Compound; Space group; System; measured; Method; Remark; Result
full-Heusler SnMnNi2; -; -; -; PBE; -; "spin moment of Ni 0.24 μB; spin moment of Mn 3.54 μB"
KCl; -; -; static permittivity 4.64; r2SCAN; -; static permittivity 4.7
Tl3AsSe3; R3m, rhombohedral; -; C33 37.2 GPa (acoustic velocity), C44 8.15 GPa (acoustic velocity); HSE06; -; "elastic constant C33 17.4 GPa; elastic constant C44 4.0 GPa; elastic constant C66 4.1 GPa"
mullite-type Mn2BiO5; -; -; -; revPBE+D3; D3 may have made this false; "isotropic shear modulus 70.2 GPa; isotropic Young's modulus 181 GPa; isotropic Poisson's ratio 0.287; elastic constant C11 162 GPa; elastic constant C12 101 GPa; elastic constant C13 88.3 GPa"
beta-FeSi2; -; -; Debye temperature 640 K (β); r2SCAN; -; "longitudinal speed of sound 8.81 km/s; transverse speed of sound 5.39 km/s; Debye temperature 769 K"
V2AlC MAX phase; P63/mmc; -; -; AM05; without LO-TO splitting; top optical phonon 728 cm-1
TaFe2; P63/mmc; -; -; revPBE; -; net moment 0.31 μB/atom
fluorite-type LuH2; -; -; Debye temperature 361 K; SCAN; -; "longitudinal speed of sound 4.50 km/s; transverse speed of sound 2.65 km/s; Debye temperature 399 K"
LiOH; P4/nmm; -; volume 9.08 Å³/atom (diffraction); PBE+D3; -; volume 8.4 Å³/atom
C14 Mn2Nb; -; -; -; vdW-DF3-opt2; in its own antiferromagnetic order; net moment 0.00 μB/atom
monoclinic GaTlSe2; C2/c, monoclinic; -; -; HSE06; -; energy of formation -0.68 eV/atom
θ-CuAl2; I4/mcm; -; -; LAK; -; "elastic constant C33 218 GPa; elastic constant C44 27.3 GPa; elastic constant C66 44.2 GPa"
inverse Heusler GaCoFe2; -; -; -; r2SCAN+rVV10; -; lattice constant a 5.707 Å
Ce3Pd3Bi4; I-43d; -; -; RPBE; -; "longitudinal speed of sound 3.20 km/s; transverse speed of sound 1.68 km/s; Debye temperature 188 K"
rocksalt CoO; -; -; static permittivity 13 (distorted rocksalt, antiferromagnetic, single crystal, dielectric spectroscopy); HSE06; -; static permittivity 13.6
tetragonal scheelite VBiO4; I4_1/a, tetragonal; -; -; HSE06; -; energy of formation -1.95 eV/atom
MnPS3; C2/m, monoclinic; -; ordered moment 4.43 μB (for Mn, by neutron diffraction); r2SCAN0; -; spin moment of Mn 4.52 μB
body-centered tetragonal In; -; -; volume 26.14 Å³/atom (diffraction); r2SCAN0; -; volume 25.9 Å³/atom
HfAu3; Pmmn; -; -; B3LYP; -; volume 19.0 Å³/atom
NbSe3; P2_1/m, monoclinic; -; -; r2SCAN+D4; -; "lattice constant a 10.150 Å; lattice constant b 3.498 Å; lattice constant c 15.646 Å; cell angle β 108.44 degrees"
SnMgSrSe4; Fdd2, orthorhombic; structure from r2SCAN with the rVV10 vdW correction; SnMgSrSe4 (orthorhombic): band gap 1.8 eV; r2SCAN+rVV10 with independent particles and HSE06's gap, where absorption reaches 1 per μm; -; computed optical gap 2.89 eV
rocksalt KI; -; -; formation enthalpy -327.9 kJ/mol (compiled standard enthalpy); HSE06, corrected for spin-orbit coupling; -; energy of formation -1.62 eV/atom
Nb3CuO8; P2_1/c, monoclinic; geometry optimized with r2SCAN; band gap 1.27 eV (powder, optical absorption edge); PBE0; -; computed band gap 2.50 eV
m-ZrLi2O3; -; -; -; r2SCAN+D3; -; volume 9.9 Å³/atom
Ta2Tl4S11; P-1, triclinic; -; volume 25.74 Å³/atom (diffraction); B3LYP; -; volume 31.3 Å³/atom
hcp Tb; -; -; a = 3.606, c = 5.697 Å (α, close-packed hexagonal, 297 K); r2SCAN0; -; "lattice constant a 3.639 Å; lattice constant c 5.906 Å"
Heusler Co2FeGe; Fm-3m; -; -; PBE0; -; volume 11.7 Å³/atom
MnCu6La4S10; P-1, triclinic; -; volume 19.36 Å³/atom (diffraction); RPBE; -; volume 20.2 Å³/atom
B19 PdTi; Pmma, orthorhombic; -; -; HSE06; in its own antiferromagnetic order; net moment 0.00 μB/atom
Rh2GdSi2; I4/mmm, tetragonal; -; -; vdW-DF2; -; energy of formation -0.88 eV/atom
fluorite EuF2; -; -; formation enthalpy -1188 kJ/mol; optB88-vdW; -; energy of formation -3.99 eV/atom
AlSmO3 perovskite; -; -; -; PBEsol; of the electrons alone, at long wavelengths; "refractive index 2.10; birefringence 0.0442"